PbMoO3(SeO3) (P-1): calculated and measured properties

Volume
- calculated, r²SCAN: 14.75 Å³/atom
- lab: 14.53 Å³/atom (200 K, diffraction)